First-principles data

With DFT (r2SCAN), we obtain for InRuS₄ [P2₁/c] a mass density of 5.120 g/cm3, an avg. NN distance r_NN of 2.329 Å, an a-axis lattice constant of 5.959 Å, a unit-cell parameter b of 6.126 Å, a c lattice constant of 6.302 Å and a β (conventional cell) of 104.0 degrees. With r2SCAN+rVV10, we obtain for Hf₃VS₄Te₄ [P3m1] a mass density of 6.586 g/cm3, an avg. NN distance r_NN of 2.642 Å, an a-axis lattice constant of 3.723 Å, a c lattice constant of 25.74 Å and a mean bond length between the Hf site and its 6 nearest neighbours of 2.654 Å. With DFT (PBEsol), we obtain for Co₂FeMnSi₂ [Pmc2₁] a mass density of 7.057 g/cm3, an avg. NN distance r_NN of 2.284 Å, an a-axis lattice constant of 3.576 Å, a unit-cell parameter b of 6.748 Å, a c lattice constant of 5.555 Å and a mean bond length between the Si site and its 9 nearest neighbours of 2.358 Å. Calculations on HfO₂ [Pbca] with DFT (r2SCAN) yield a mass density of 9.045 g/cm3, an avg. NN distance r_NN of 2.038 Å, an a-axis lattice constant of 5.504 Å, a unit-cell parameter b of 9.808 Å, a c lattice constant of 5.727 Å and a mean bond length between the Hf site and its 6 nearest neighbours of 2.078 Å. Experiment gives it a = 5.06, b = 10.017, c = 5.228 Å (diffraction, on the paper's own axes). Experiment gives HfO2 (phase not stated) a density of 10.2 g/cm³. With hybrid DFT (HSE06), we obtain for AlScAgLiSe₄ [Ama2] a mass density of 4.060 g/cm3, an avg. NN distance r_NN of 2.433 Å, an a-axis lattice constant of 8.210 Å, a unit-cell parameter b of 8.453 Å and a c lattice constant of 11.85 Å. With DFT (r2SCAN), we obtain for Ti2CrRuN4 [P-6m2] a mass density of 6.785 g/cm3, an avg. NN distance r_NN of 2.055 Å, an a-axis lattice constant of 2.835 Å, a c lattice constant of 10.72 Å and a mean bond length between the Cr site and its 6 nearest neighbours of 2.042 Å. Calculations on InTeO3H [P-1] with DFT (r2SCAN) yield a mass density of 5.523 g/cm3, an avg. NN distance r_NN of 1.867 Å, an a-axis lattice constant of 3.856 Å, a unit-cell parameter b of 6.801 Å, a c lattice constant of 6.917 Å and a mean bond length between the Te site and its 3 nearest neighbours of 1.883 Å. Calculations on Lu₂C [P3̄m1] with DFT (r2SCAN) yield a mass density of 9.573 g/cm3, an avg. NN distance r_NN of 2.404 Å, an a-axis lattice constant of 3.488 Å, a c lattice constant of 5.959 Å and a mean bond length between the Lu site and its 3 nearest neighbours of 2.404 Å.